Calculated properties

| compound | symmetry | theory | remark | ΔEf [eV per atom] | experimental value |
|---|---|---|---|---|---|
| monoclinic scandium indium aluminum nitride Sc2In3AlN6 | P2/m | vdW-DF | doubtful: it includes the strain energy of another functional's geometry | -0.8 | - |
| orthorhombic Cr2BiBr2I | Pmm2 | PET-OMat-S (machine-learned potential) | doubtful: it includes the strain energy of another functional's geometry | -0.3 | - |
| Sn2GeSi3N8 | Pm | PET-OMAD-S (machine-learned potential) | - | -0.5 | - |
| monoclinic ordered PdSi0.25Ge0.75 | Pm | DFT-LDA | - | -0.5 | - |
| trigonal Ge2Ga2Te5 | P-3m1 | MACE-MPA-0 (machine-learned potential) | doubtful: it includes the strain energy of another functional's geometry | -0.2 | - |
| cubic ordered Hf0.25Zr0.75N | Pm-3m | DFT-LDA | - | -2.4 | - |
| trigonal ordered Cd0.5Hg0.5Te | P3m1 | DFT-LDA | - | -0.2 | - |
| cubic potassium molybdenum indium fluoride KMoIn2F6 | Fm-3m | GGA-PBE | - | -2.1 | - |
| Pt3Ag3SnSb | Pmm2 | SevenNet-l3i5 (machine-learned potential) | - | -0.2 | - |
| tetragonal CoNi6Al intermetallic | P4/mmm | GGA-PBE | - | -0.2 | - |
| tetragonal lanthanum titanium aluminum selenide La2TiAlSe6 | P4/mmm | r2SCAN meta-GGA | doubtful: it includes the strain energy of another functional's geometry | -1.4 | - |
| monoclinic Al6P4SbAs | Cm | MACE-MPA-0+D3(BJ) (machine-learned potential) | - | -0.5 | - |
| Hf3CrN4 | Pm-3m | GGA-PBE | - | -1.4 | - |
| orthorhombic MnCoBi intermetallic | Pnma | PET-OMat-S (machine-learned potential) | - | 0.3 | - |
| orthorhombic indium gallium aluminum antimonide InGaAl2Sb4 | Pmm2 | GGA-PBEsol | - | -0.1 | - |
| C2GeSi | C2/m | WC | doubtful: it includes the strain energy of another functional's geometry | 0.5 | - |
| orthorhombic K2Sr8Si3S5 | Fmm2 | GGA-PBEsol | doubtful: it includes the strain energy of another functional's geometry | -1.0 | - |
| hexagonal La5Pb3 intermetallic | P6_3/mcm | AM05 | doubtful: it includes the strain energy of another functional's geometry | -0.6 | formation enthalpy = -577 kJ/mol (300 K, direct isoperibol calorimetry) |
| InGaNAs | P3m1 | PET-MAD-S 1.6 (machine-learned potential) | - | 0.0 | - |
| rhombohedral indium gallium aluminum oxide InGa2AlO6 | R3 | SevenNet-0 (machine-learned potential) | - | -2.1 | - |
| CoNbSe4 | P-6m2 | DFT-LDA | doubtful: it includes the strain energy of another functional's geometry | -0.5 | - |
| B8N7Sb | Fmm2 | PET-MAD-S 1.6 (machine-learned potential) | doubtful: it includes the strain energy of another functional's geometry | -0.4 | - |
| tetragonal hafnium zinc germanide HfZn2Ge | P4/mmm | PET-OMat-S (machine-learned potential) | - | -0.3 | - |
| KBiTe2 | R-3m | GGA-PBE | - | -0.6 | - |
| hexagonal W3TaS4Se4 | P-6m2 | GGA-PBE | doubtful: it includes the strain energy of another functional's geometry | -0.7 | - |
| orthorhombic niobium zirconium titanium oxide NbZrTi2O8 | Imm2 | SevenNet-0 (machine-learned potential) | - | -3.0 | - |
| cubic Os2FeSn intermetallic | Fm-3m | r2SCAN meta-GGA | doubtful: it includes the strain energy of another functional's geometry | 0.3 | - |
| monoclinic YLuTaNbO8 | P2 | r2SCAN meta-GGA | - | -3.5 | - |
| trigonal gallium aluminum arsenide Ga2AlAs3 | P3m1 | PBE+D3(BJ) | - | -0.3 | - |
| trigonal NbSi3C2Ge2 | P3m1 | GGA-PBEsol | - | 0.3 | - |
| monoclinic MgZnGeSe4 | C2/m | SevenNet-0 (machine-learned potential) | - | -0.5 | - |
| monoclinic ordered Sc0.8Ga0.2N | C2/m | GGA-PBE | doubtful: it includes the strain energy of another functional's geometry | -1.7 | - |